Calculated properties

1. K2GeCl6 in I4/m, +3% shear strain between [100] and [001]: r2SCAN meta-GGA mean distance to the closest neighbouring atom 2.527 Å, shortest center-to-vertex distance in the Cl coordination polyhedron 2.305 Å, longest Cl–X distance (X = first-shell neighbor) 2.310 Å
2. GaB₂NP₂ in No. 156: r2SCAN0 calculated electronic band gap 2.85 eV
3. Zn₄MgTe₂Se₃ in No. 8: r2SCAN meta-GGA lowest zone-center optical phonon frequency (negative if imaginary) 44.80 cm-1, mean high-frequency relative permittivity 6.470, direction-averaged n(0) 2.543
4. Cs2PbCl2At2 in I4/mmm, at 3 GPa: r2SCAN meta-GGA calculated minimum vertical band gap 2.475 eV
5. CdBeO₂ in No. 31: HSE06 hybrid DFT calculated minimum vertical band gap 2.800 eV
6. LiKS in No. 129: DFT (PBEsol) stiffness matrix element C44 16.20 GPa, ω_max(Γ) of the simulation cell 410.5 cm-1, Poisson's ratio (Voigt–Reuss–Hill average) 0.241, speed of sound (longitudinal, polycrystalline) 5.220 km s⁻¹, transverse sound velocity vt of the polycrystalline aggregate 3.049 km s⁻¹, elastic-constant Debye temperature TD 364.8 K
7. Ca₂LiAsO in No. 123: DFT-LDA directional harmonic mean hole mass ⟨1/mh*⟩⁻¹ 0.141 mₑ
8. SbGaTe₃ in No. 11: HSE06+D3(BJ) (remark: without LO-TO splitting) top zone-centre optical mode 229 cm-1
9. PbCaSO₆ in No. 149: DFT-LDA calculated minimum vertical band gap 1.726 eV
10. K2H6GeO6 in R-3: DFT (PBEsol) calculated electronic band gap 4.26 eV
11. CsRbKSb in F-43m: PBEsol+D3 calculated electronic band gap 1.08 eV
12. SO2 in Fdd2: DFT (PBEsol) volume 20.6 Å³ per atom [measured: SO2 (Aea2): volume 18.45 Å³/atom (143 K, diffraction)]
13. VTl₃Se₂S₂ in No. 42: DFT (PBEsol) heat of formation -0.54 eV atom⁻¹
14. aluminum monoxycarbide in No. 166: PET-OMAD-S+D3(BJ) (machine-learned potential) lowest zone-center optical phonon frequency (negative if imaginary) 146.7 cm-1, mean κ_lat (T = 300 K) 19.22 W m-1 K-1, in-plane (⊥ c) lattice thermal conductivity at 300 K 20.50 W m-1 K-1, κL along the c axis at 300 K 16.66 W m-1 K-1, Tr(κL)/3 at 300 K with zero isotopic mass variance 19.24 W m-1 K-1
15. Zn₄CdMgS₆ in No. 156: DFT (PBEsol) volume 20.6 Å³ per atom
16. AlAuO₂ in No. 33: HSE06 hybrid DFT (remark: without LO-TO splitting) top zone-centre optical mode 834 cm-1
17. Al₂Sc₆O in No. 225: rSCAN electronic density of states near the Fermi level (within about 0.2 eV) 1.008 states/eV per atom
18. BiNaSeTe in No. 160: vdW-DF-C09 volume 29.4 Å³ per atom
19. Fe₂Mn₄Si₃Ge₃ in No. 44: r2SCAN meta-GGA heat of formation -0.12 eV atom⁻¹
20. SnAgCuY₂ in No. 38, at a pressure of 4 GPa: r2SCAN meta-GGA calculated electronic band gap 0.00 eV
21. Ge3S4Te2 in P3m1: DFT-LDA lowest zone-center optical phonon frequency (negative if imaginary) 16.52 cm-1
22. Cd₄SeS₂Te in No. 6: Stillinger-Weber (force field) Voigt–Reuss–Hill shear modulus 31.28 GPa, aggregate Young's modulus Y (VRH) 78.57 GPa, ω_max(Γ) of the simulation cell 366.2 cm-1, formation energy referenced to the Pm phases of Cd₄Se₃Te and Cd₄S₃Te -2.790 meV atom⁻¹, Poisson's ratio (Voigt–Reuss–Hill average) 0.256, speed of sound (longitudinal, polycrystalline) 4.198 km s⁻¹
23. CdMg₃S₄ in No. 215, -2.25% [001] uniaxial strain: DFT (PBEsol) calculated electronic band gap 2.57 eV
24. Al₂Hg₂ScBa in No. 164: BEEF-vdW bulk modulus B0 49 GPa